Computed values

Task: estimate the MACE-MPA-0+D3(BJ) (machine-learned potential) result for C4H10N2O4 [P212121].
Answer: cell volume per atom 8.2 Å³ per atom
When it is measured, the volume is 8.11 Å³/atom (diffraction).

Task: estimate the HSEsol result for PdNiBaP4 [I-4m2].
Answer: calculated E_gap 0.00 eV

Task: estimate the RPA@r2SCAN result for WTiCSi [R3m].
Answer: E_f -0.32 eV per atom

Q: What does PBEsol give for In4BaSb2 [C2/m]?
A: The cell volume per atom is 29.8 Å³ per atom.

Task: estimate the AM05 result for Ni2FeTe4 [C2/m] (+1% biaxial strain parallel to (100)).
Answer: average DOS within approximately ±0.2 eV of the Fermi level 0.832 states/eV per atom, spin polarisation in the vicinity of the Fermi level -18.42 % and maximum site-projected spin moment 0.737 Bohr magnetons

Q: What does PBEsol give for ZnCuO2 [P3m1] (+2% uniaxial deformation along [1-100], cell otherwise fixed)?
A: The average DOS within approximately ±0.2 eV of the Fermi level is 0.706 states/eV per atom, the mean Fermi speed is 2.088 10⁵ m/s and the total energy per atom referenced to zero strain is 1.932 meV atom⁻¹.

Task: estimate the LAK result for Al3Zr2 [Fdd2].
Answer: average DOS within approximately ±0.2 eV of the Fermi level 0.509 states/eV per atom

Q: What does HSE06 give for Zn4Cd3SSe6 [Cm] (uniaxial strain ∥ [010]: -0.75%)?
A: The cell volume per atom is 24.9 Å³ per atom.

Q: What does PBEsol give for Pd8Mn [I4/mmm]?
A: The average DOS within approximately ±0.2 eV of the Fermi level is 1.408 states/eV per atom, the spin polarisation in the vicinity of the Fermi level is 14.69 % and the maximum site-projected spin moment is 3.884 Bohr magnetons.

Q: What does PBEsol give for hexagonal molybdenum disilicide (uniaxial strain ∥ [11-20]: -1%)?
A: The absorption edge at α = 10 μm⁻¹ is 1.222 eV, the reflectivity at 589 nm is 55.45 %, the RI at 589 nm is 5.098, the 589 nm extinction coefficient is 2.930, the RI at 193 nm is 2.158 and the 193 nm extinction coefficient is 3.681.
In experiments on unstrained MoSi2 (I4/mmm), the refractive index is 4.752 (in the basal plane).

Q: What does PBEsol give for HgPbSe2 [Pnma]?
A: The electron band mass is 0.16 m_0.

Task: estimate the MVS result for ZrMnZn3Hg [R3m] (+1.6% uniaxial strain along [0001]).
Answer: magnetic moment per atom 0.31 μB/atom

Task: estimate the r²SCAN result for Cu3NbS4 [I-42m] (on the lattice of Cu3NbSe4).
Answer: calculated E_g (direct) 0.663 eV

Task: estimate the LDA result for Sn2GeSe6 [P-3m1].
Answer: cell volume per atom 23.2 Å³ per atom

Task: estimate the PBEsol result for stannite copper cadmium tin sulfide [I-42m] (uniaxial strain ∥ [100]: +1%).
Answer: total energy per atom referenced to zero strain 0.273 meV atom⁻¹ and uniaxial tensile stress (negative in compression) 0.422 GPa

Task: estimate the AM05 result for rutile tin dioxide (-1.5% biaxial strain parallel to (100)).
Answer: cell volume per atom 12.1 Å³ per atom
Experimentally, unstrained SnO2 (P42/mnm) has a volume of 11.92 Å³/atom (diffraction).